First-principles data

RbLi2CrO4 (space group I-42m), spins alternating (110) planes by LDA+U → calculated E_gap 1.24 eV
Pt4Au2Se3S3 (space group #156) by LAK (remark: doubtful: it includes the strain energy of another functional's geometry) → formation energy from the elements -0.34 eV per atom
Np2Te5 (space group #137) by mBEEF (remark: doubtful: the k-mesh, or the interpolation on it, may be too coarse) → highest spin moment of any atom 3.666 μB
Ag5Cu3 (space group Amm2), +1.6% uniaxial strain along [010] by r²SCAN → electronic density of states near the Fermi level (within about 0.2 eV) 0.256 states/eV per atom, tension-positive uniaxial stress 1.063 GPa
BaMn2Pb2 (space group I4/mmm) by HSE06 (remark: doubtful: it includes the strain energy of another functional's geometry) → formation energy from the elements -0.26 eV per atom
Nb3Ta2Mo2 (space group R-3m), on the lattice of Nb3Ru2Mo2 by r²SCAN+SOC → electronic density of states near the Fermi level (within about 0.2 eV) 0.845 states/eV per atom
C2HgN2Se2 (space group #14), -1% uniaxial strain along [010] by PET-OMAD-S+D3(BJ) (machine-learned potential) → E_strained − E_unstrained 0.090 meV per atom, tension-positive uniaxial stress -0.153 GPa
FeAlO4 (space group #14) by HSE06 (remark: not the ground state) → magnetic moment 0.50 μB/atom
C10H8N6 (space group #4), at 1.5 GPa by rVV10 (remark: doubtful) → hole conductivity effective mass (directional harmonic mean) 5.059 m_e
Zr5Ru4In (space group #123), -2.4% uniaxial strain along [100] by r²SCAN → c-axis length 17.67 Å, volumetric mass density 8.915 g/cm³, average nearest-neighbor distance 2.836 Å, minimum distance from Zr to its nearest neighbors 2.791 Å, longest Zr–neighbour distance in the first coordination sphere 3.301 Å, avg. transverse strain εT 0.869 %
Ni2CoAl3 (space group #65) by SevenNet-0 (machine-learned potential) → formation energy from the elements -0.67 eV per atom
In4AlP4As (space group #160) by r²SCAN → hole conductivity effective mass (directional harmonic mean) 0.205 m_e
CsSrH3 (space group #221), +2% uniaxial strain along [001], other dimensions held by PET-OMat-S (machine-learned potential) → minimum optical phonon frequency ω_min at the Γ point (imaginary modes negative) 53.70 cm⁻¹
Sc4In2GaN7 (space group I4mm) by PET-OMAD-S (machine-learned potential) → cell volume per atom 11.4 Å³/atom
CoCuO4 (space group #109) by LDA → electronic density of states near the Fermi level (within about 0.4 eV) 0.769 states/eV per atom, DOS spin polarization near EF -13.20 %, highest spin moment of any atom 0.893 μB
CoCu2Al4 (space group #166) by SevenNet-0 (machine-learned potential) → minimum optical phonon frequency ω_min at the Γ point (imaginary modes negative) 63.82 cm⁻¹
CsRbK2Ca4Sb4 (space group I4mm) by SevenNet-l3i5 (machine-learned potential) → formation energy from the elements -0.79 eV per atom
yuanjiangite (AuSn), -1.5% uniaxial strain along [0001] by PET-OMAD-S (machine-learned potential) → cell volume per atom 22.4 Å³/atom [measured: unstrained AuSn (P63/mmc): volume 22.35 Å³/atom (diffraction)]
Hf3S2SeTe3 (space group #146) by r²SCAN+D3(BJ) (remark: doubtful: the gap is so narrow that the bands may be crossed or inverted) → calculated lowest direct bandgap 0.870 eV
PtIn2GeO6 (space group R3), +2.4% uniaxial strain along [0001] by LDA → E_strained − E_unstrained 2.201 meV per atom, tension-positive uniaxial stress 2.575 GPa
ZrNi2Si2 (space group I4/mmm), +1% biaxial strain in the (001) plane by rVV10 → electronic density of states near the Fermi level (within about 0.2 eV) 0.550 states/eV per atom
Ga5AlB2N8 (space group #156), at 3 GPa by HSE06 → unit-cell parameter a 3.022 Å, c-axis length 19.73 Å, volumetric mass density 5.418 g/cm³, average nearest-neighbor distance 1.779 Å, minimum distance from B to its nearest neighbors 1.497 Å, longest B–neighbour distance in the first coordination sphere 1.506 Å
Sn3Pb3C4Ge2 (space group #25), -3% uniaxial strain along [100] by PET-MAD-S 1.6 (machine-learned potential) → E_strained − E_unstrained 6.003 meV per atom, tension-positive uniaxial stress -2.961 GPa
GeSi5 (space group #13) by HSE06 → cell volume per atom 20.5 Å³/atom
NbCoSe2 (space group #115), +3.6% biaxial strain in the (001) plane by HSE06 → magnetic moment 0.13 μB/atom
Ga2AlAs2Sb (space group P3m1) by r²SCAN+D3(BJ) → calculated E_gap 0.00 eV
MnFeCo3Ni3 (space group #66), -2% biaxial strain in the (001) plane by PBEsol → electronic density of states near the Fermi level (within about 0.4 eV) 1.243 states/eV per atom, DOS spin polarization near EF -2.32 %, highest spin moment of any atom 2.598 μB, E_strained − E_unstrained 7.142 meV per atom, mean in-plane normal stress in the tension-positive convention -5.952 GPa
Pt5Ag (space group #65) by SevenNet-l3i5 (machine-learned potential) (remark: without LO-TO splitting) → highest phonon wavenumber at q = 0 (without LO–TO splitting) 173 cm⁻¹
Ti3Fe4In (space group P4/mmm) by SevenNet-l3i5 (machine-learned potential) → elastic stiffness c44 50.81 GPa, ν (Hill average) 0.363, speed of sound (longitudinal, polycrystalline) 6.019 km s⁻¹, vt (polycrystal) 2.792 km s⁻¹, θD^el 393.4 K
Pd2CoSn4 (space group #12) by optPBE-vdW → cell volume per atom 20.8 Å³/atom
V2AlC MAX phase (space group P63/mmc) by PBEsol → electronic density of states near the Fermi level (within about 0.2 eV) 0.557 states/eV per atom
MnFe3Al2 (space group Cmmm) by PET-OMat-S (machine-learned potential) → cell volume per atom 11.5 Å³/atom